Calculated properties

| Crystal | Space group | Case | Theory | Remark | Result | measured |
|---|---|---|---|---|---|---|
| A-type Ho2O3 | - | - | DFT (r2SCAN) | not the ground state | atomic volume 13.4 Å³/atom | Ho2O3 (Ia-3): volume 14.91 Å³/atom (diffraction) |
| SrH2PbO2Br2 | Cm | (010) surface, 4.0 Å film | sX-LDA | - | E_vac − E_CBM 2.52 eV | - |
| MgScCu2 | Fm-3m | (110) surface, 4.5 Å film | hybrid DFT (HSE06) | doubtful: it includes the strain energy of another functional's geometry | γ_surf 1.24 J/m2 | - |
| SnIr2Ba2Si | P4mm, #99 | Ge on the Sn site (Ge_Sn), 1 in 4 | OFR2 | - | DOS near E_F (about ±0.4 eV) 0.584 states/eV per atom | - |
| In4SbTe3 (100) | I4/mmm, #139 | 15.3 Å film | SOGGA | - | work function Φ 4.28 eV | - |
| stannite Cu2ZnSiTe4 | I-42m | In substituting for Cu, 1 in 8 | GAM | doubtful | substitutional energy 1.22 eV | - |
| bcc Ta | - | Pd at a substitutional site (Pd_Ta), 1 in 32 | HSEsol | doubtful | DOS near E_F (about ±0.4 eV) 0.983 states/eV per atom | - |
| AlBa3N3 (11-20) | P63/m, #176 | 8.0 Å film | DFT (r2SCAN) | - | γ_surf 0.89 J/m2 | - |
| Cu5Pd4 (110) | I4/mmm, #139 | 22.6 Å film | BEEF-vdW | - | DOS near E_F (about ±0.2 eV) 0.502 states/eV per atom | - |
| Ni6SbTe2 (100) | I4mm, #107 | 7.5 Å film | hybrid DFT (HSE06) | - | work function Φ 4.67 eV | - |
| NiMo3 | Pm-3n, #223 | Pb on the Mo site (Pb_Mo), 1 in 24 | r2SCAN+SOC | - | DOS near E_F (about ±0.4 eV) 0.988 states/eV per atom | - |
| Ag5Pb2O6 | P-31m | neutral Ag vacancy (6-fold site), 26-atom cell, from the pure elements | PET-MAD-S 1.6 (machine-learned potential) | - | formation enthalpy 0.51 eV | - |